Simulation summary

Within rev-vdW-DF2, a sheet of PbO (+0.5% uniaxial strain along a shortest lattice vector) (remark: without LO-TO splitting) is found to have a maximum zone-center phonon frequency (no LO-TO splitting) of 488 cm^-1.
Within MACE-MPA-0+D3(BJ) (machine-learned potential), Ba2SrZr3O9 [#65] (remark: without LO-TO splitting) is found to have a maximum zone-center phonon frequency (no LO-TO splitting) of 782 cm^-1.
As measured, unstrained LaTaO4 (P21/c) has a highest zone-centre phonon of 832 cm⁻¹ (polycrystal, 97.5% dense, infrared reflectivity fit). LaTaO4 [#13] (+0.5% [001] uniaxial strain) was studied in PET-OMat-S (machine-learned potential) (remark: without LO-TO splitting), where its maximum zone-center phonon frequency (no LO-TO splitting) equals 766 cm^-1.
In the lab, unstrained WSe2 (P63/mmc) shows a highest zone-centre phonon of 310 cm⁻¹ (resonant Raman scattering). Within PET-OMat-S+D3(BJ) (machine-learned potential), 2H-WSe2 [P63/mmc] (-3.6% biaxial strain in the (0001) plane) (remark: without LO-TO splitting) is found to have a maximum zone-center phonon frequency (no LO-TO splitting) of 313 cm^-1.
Within PET-OMat-S (machine-learned potential), L10 PtZn [#123] (ε_biax = +2% in the (001) plane) (remark: without LO-TO splitting) is found to have a maximum zone-center phonon frequency (no LO-TO splitting) of 182 cm^-1.
In the lab, WS2 (P63/mmc) shows a highest zone-centre phonon of 438.3 cm⁻¹ (powder, 300 K, infrared reflectance). Within PBE+D3(BJ), 3R-WS2 [#160] (remark: without LO-TO splitting) is found to have a maximum zone-center phonon frequency (no LO-TO splitting) of 433 cm^-1.
Ti3Pb2S2 [#166] was studied in SevenNet-0 (machine-learned potential) (remark: without LO-TO splitting), where its maximum zone-center phonon frequency (no LO-TO splitting) equals 372 cm^-1.
Within PBEsol, damiaoite (PtIn2) (3 GPa) (remark: without LO-TO splitting) is found to have a maximum zone-center phonon frequency (no LO-TO splitting) of 149 cm^-1.
Within PBEsol, HfZr [P-6m2] (remark: without LO-TO splitting) is found to have a maximum zone-center phonon frequency (no LO-TO splitting) of 135 cm^-1.
ordered Ga0.5Al0.5P [#31] (ε_biax = +3% in the (001) plane) was studied in PBEsol (remark: without LO-TO splitting), where its maximum zone-center phonon frequency (no LO-TO splitting) equals 420 cm^-1.
Within rev-vdW-DF2, PdTe2 [P-3m1] (remark: without LO-TO splitting) is found to have a maximum zone-center phonon frequency (no LO-TO splitting) of 177 cm^-1.
Within PBEsol, Nb2CuAl [#47] (remark: without LO-TO splitting) is found to have a maximum zone-center phonon frequency (no LO-TO splitting) of 352 cm^-1.
Within CHGNet 0.3.0 (machine-learned potential), La2FeTiO6 [#123] (remark: without LO-TO splitting) is found to have a maximum zone-center phonon frequency (no LO-TO splitting) of 685 cm^-1.
Within PET-OMat-S (machine-learned potential), InGa2N2Sb [#119] (remark: without LO-TO splitting) is found to have a maximum zone-center phonon frequency (no LO-TO splitting) of 461 cm^-1.
Within PBE, LiAlTe2 [#166] (remark: without LO-TO splitting) is found to have a maximum zone-center phonon frequency (no LO-TO splitting) of 329 cm^-1.
ordered Zr0.5Ti0.5N [#123] (-1.5% [001] uniaxial strain) was studied in PBE (remark: without LO-TO splitting), where its maximum zone-center phonon frequency (no LO-TO splitting) equals 588 cm^-1.